Calculated properties

Calculations on tetragonal Pt2Pa [I4/mmm] with r2SCAN meta-GGA yield a formation energy per atom of -1.0 eV/atom.
Calculations on cubic MnHg3Te4 [P-43m] with r2SCAN meta-GGA yield a formation energy per atom of -0.3 eV/atom.
Calculations on LiH6AsO6 [P3] with DFT (PBEsol) yield a formation energy per atom of -1.3 eV/atom.
With DFT (PBE), we obtain for orthorhombic FeCsF4 [Cmcm] a formation energy per atom of -2.4 eV/atom.
With r²SCAN+rVV10, we obtain for monoclinic CuCsSCl5 [C2/c] a formation energy per atom of -1.0 eV/atom.
With r2SCAN meta-GGA, we obtain for ilmenite cadmium titanate [R-3] a formation energy per atom of -2.5 eV/atom. In experiments on it, the formation enthalpy is -1231 kJ/mol (298 K, Barin's thermochemical tables).
With DFT (PBE), we obtain for hexagonal OsW [P-6m2] a formation energy per atom of 0.1 eV/atom.
Calculations on trigonal TiMnLiI6 [P312] with r²SCAN+U+rVV10 yield a formation energy per atom of -0.9 eV/atom.
With r2SCAN meta-GGA, we obtain for monoclinic OsCoS4 [P2_1/c] a formation energy per atom of -0.5 eV/atom.
Calculations on tetragonal cesium oxide [I422] with DFT (PBE) yield a formation energy per atom of -0.8 eV/atom. Experimentally, Cs2O (R-3m) has a formation enthalpy of -345.9 kJ/mol (298 K, thermochemical tables).
With r2SCAN meta-GGA, we obtain for MgAuAs [P63mc] a formation energy per atom of -0.4 eV/atom.
Calculations on tetragonal WNb4Si3 [I4/mcm] with DFT (PBE) yield a formation energy per atom of -0.6 eV/atom.
With r2SCAN meta-GGA, we obtain for Ag2Se [R-3] a formation energy per atom of -0.1 eV/atom. In the lab, Ag2Se (P212121) shows a formation enthalpy of -38 kJ/mol (298 K).
With r2SCAN meta-GGA, we obtain for LiTaS2 [P-6m2] a formation energy per atom of -1.4 eV/atom.
Calculations on BaPd(SeO3)2 [C2/c] with r²SCAN+rVV10 yield a formation energy per atom of -1.4 eV/atom.
Calculations on monoclinic LaTaO4 [P21/c] with r2SCAN meta-GGA yield a formation energy per atom of -3.5 eV/atom.